Calculations on the (001) surface of TiPt4 (Imma) (14.0 Å film) with DFT (r2SCAN) yield a calculated energy band gap of 0.00 eV.
Calculations on the (100) surface of Cd5Se3Te2 (I-4m2) (6.6 Å film) with DFT (PBEsol) yield a calculated energy band gap of 1.26 eV. Experimentally, CdSe0.6Te0.4 (hexagonal, P63mc) has a band gap of 1.55 eV (film, optical absorption).
With DFT (r2SCAN), we obtain for the (10-10) surface of Ta2Mn3Si (P63/mmc) (4.2 Å film) a calculated energy band gap of 0.00 eV.
With HISS, we obtain for TiCo$_{4}$Ge$_{6}$ (I$\bar{4}$2m, no. 121) a calculated energy band gap of 0.00 eV.
With hybrid DFT (HSE06), we obtain for TiCoP(001) surface (Pnma, no. 62) (10.2 Å film) a calculated energy band gap of 0.00 eV.
Calculations on CoNiB$_{2}$ (Pmc2$_{1}$, no. 26) with optPBE-vdW yield a calculated energy band gap of 0.00 eV.
With hybrid DFT (HSE06), we obtain for FeIr$_{2}$Rh (Pmm2, no. 25) (remark: not the ground state) a calculated energy band gap of 0.00 eV.
Calculations on a sheet of Hf2TaSe3Te3 (Cm) (1 layer) with HSE06+D3(BJ) yield a calculated energy band gap of 0.00 eV.
Calculations on a (010) surface slab of Ni$_{3}$AsS (about 13 Å thick (on the ordered crystal's own axes), with Te for the outermost S) with hybrid DFT (HSE06) yield a calculated energy band gap of 0.00 eV.
With hybrid DFT (HSE06), we obtain for RbLiZnO$_{2}$(100) surface (I$\bar{4}$m2, no. 119) (3.5 Å film) a calculated energy band gap of 3.24 eV.
Calculations on Zr$_{3}$RuFe$_{2}$ (P4/mmm, no. 123) with HISS yield a calculated energy band gap of 0.00 eV.
Calculations on MgLa$_{2}$MnO$_{6}$ (R$\bar{3}$, no. 148) with HISS yield a calculated energy band gap of 4.65 eV.
With hybrid DFT (HSE06), we obtain for Ru$_{2}$IrSi$_{3}$(101) surface (P4/mmm, no. 123) (11.2 Å film) a calculated energy band gap of 0.00 eV.
With hybrid DFT (HSE06), we obtain for Sr$_{2}$Sb$_{2}$Te(101) surface (I4/mmm, no. 139) (8.3 Å film) a calculated energy band gap of 0.58 eV.
Calculations on the (010) surface of Au5Cu (Cmmm) (12.2 Å film) with HSE12s yield a calculated energy band gap of 0.00 eV.
Calculations on the (100) surface of Cs2PbBr4 (C2/m) (6.2 Å film) with DFT (r2SCAN) yield a calculated energy band gap of 3.55 eV.
Calculations on Hf$_{3}$PtS$_{4}$Te$_{4}$ (P2/m, no. 10) with rVV10 yield a calculated energy band gap of 0.00 eV.
With DFT (PBEsol), we obtain for Sr$_{2}$Pd$_{6}$Sn (C2/m, no. 12) a calculated energy band gap of 0.00 eV.
With hybrid DFT (HSE06), we obtain for NaTmS$_{2}$O$_{8}$ (P2$_{1}$/m, no. 11) a calculated energy band gap of 4.76 eV.
With hybrid DFT (HSE06), we obtain for Sr$_{3}$AlGaAs$_{4}$ (Cm, no. 8) a calculated energy band gap of 0.54 eV.
Calculations on Zr$_{5}$GaSn$_{2}$ (I4/mcm, no. 140) with r2SCAN+SOC yield a calculated energy band gap of 0.00 eV.
With GAM, we obtain for RuRh$_{2}$Co$_{2}$Al$_{5}$ (Cm, no. 8) a calculated energy band gap of 0.00 eV.
Calculations on Bi$_{8}$O$_{8}$Te$_{3}$S (P4/mmm, no. 123) with hybrid DFT (HSE06) yield a calculated energy band gap of 0.24 eV.
With hybrid DFT (HSE06), we obtain for Sc$_{4}$BiTe$_{3}$ (Cmmm, no. 65) a calculated energy band gap of 0.00 eV.
With r2SCAN+rVV10, we obtain for WPt$_{2}$Ni$_{2}$(100) surface (C2/m, no. 12) (9.0 Å film) a calculated energy band gap of 0.00 eV.
Calculations on In$_{2}$Al$_{3}$Sb$_{5}$ (I$\bar{4}$m2, no. 119) with hybrid DFT (HSE06) yield a calculated energy band gap of 1.37 eV.
Calculations on Hf$_{5}$MnRh$_{4}$(101) surface (P4/mmm, no. 123) (9.4 Å film) with hybrid DFT (HSE06) yield a calculated energy band gap of 0.00 eV.
With rVV10, we obtain for Sb2SSe2 (Cm) a calculated energy band gap of 0.28 eV. When Sb2SSe2 (alloy, Pnma) is measured, the band gap is 1.25 eV (nanostructure, optical absorption).
Calculations on a sheet of TaPt2S2Se4 (Cm) (1 layer) with HSE06+D3(BJ) yield a calculated energy band gap of 0.00 eV.
Calculations on HfZrSn (P4/nmm, no. 129) with DFT (LDA) yield a calculated energy band gap of 0.00 eV.
Calculations on PtBiSb (P2$_{1}$3, no. 198) with hybrid DFT (HSE06) yield a calculated energy band gap of 0.00 eV.
With hybrid DFT (HSE06), we obtain for Ti$_{3}$ZnAl$_{2}$(110) surface (P4/mmm, no. 123) (7.9 Å film) a calculated energy band gap of 0.00 eV.